DFT results

MgNiGaO4 (space group Imma)
functional: MACE-MPA-0 (machine-learned potential)
lowest optical phonon at the zone centre (negative if imaginary): -48.56 cm⁻¹

Mo5Al2C3 (space group R-3m)
functional: PET-OMat-S (machine-learned potential)
elastic constant C44: 117.0 GPa
Poisson's ratio (Hill average): 0.279
longitudinal speed of sound in a polycrystal: 6.722 km/s
transverse speed of sound in a polycrystal: 3.721 km/s
elastic Debye temperature: 527.5 K

Cu8In3Sn (space group R3m)
functional: PET-MAD-S 1.6 (machine-learned potential)
remark: without LO-TO splitting
highest zone-center phonon frequency: 282 cm⁻¹

ZnNiO2 (space group Pmmm)
functional: PET-OMat-S (machine-learned potential)
bulk modulus: 189 GPa

NiTi (space group P31m), ε_[0001] = +2%, uniaxial
functional: DFT (PBEsol)
volume: 13.1 Å³ per atom
lab value: unstrained NiTi (P21/m): volume 13.73 Å³/atom (diffraction)

BaNiPdP4 (space group I-4m2)
functional: DFT (PBEsol)
formation energy: -0.73 eV per atom

PdSn4 (space group Ccce), uniaxial [100] strain of +3%, laterally clamped
functional: MS1
remark: doubtful
density of states within about 0.2 eV of the Fermi level: 0.397 states/eV per atom

Al8Te3Se (space group Amm2)
functional: hybrid DFT (HSE06)
remark: doubtful: it includes the strain energy of another functional's geometry
formation energy: -0.02 eV per atom

BaBiS3 (space group P-1)
functional: DFT (r2SCAN)
remark: doubtful: it includes the strain energy of another functional's geometry
formation energy: -1.06 eV per atom

Sr2PdLiAs2 (space group P-6m2), +0.5% uniaxial strain along [010]
functional: PET-MAD-S 1.6 (machine-learned potential)
energy relative to the unstrained cell: 0.107 meV/atom
uniaxial stress, positive in tension: 0.337 GPa

La2P (space group I4/mmm)
functional: MACE-MPA-0 (machine-learned potential)
elastic constant C44: 30.58 GPa
Poisson's ratio (Hill average): 0.268
longitudinal speed of sound in a polycrystal: 4.154 km/s
transverse speed of sound in a polycrystal: 2.337 km/s
elastic Debye temperature: 258.7 K

MnIrCoGe (space group F-43m)
functional: MS0
volume: 12.8 Å³ per atom